Simulation summary

Zr₄CuNi (space group I422) by HISS -> calculated bandgap energy 0.00 eV
Li2O (space group P42/mnm), (001) surface, 4.6 Å film by GW (G₀W₀@r2SCAN) -> calculated bandgap energy 5.26 eV; vs measured: bulk Li2O (Fm-3m): band gap 8.0 eV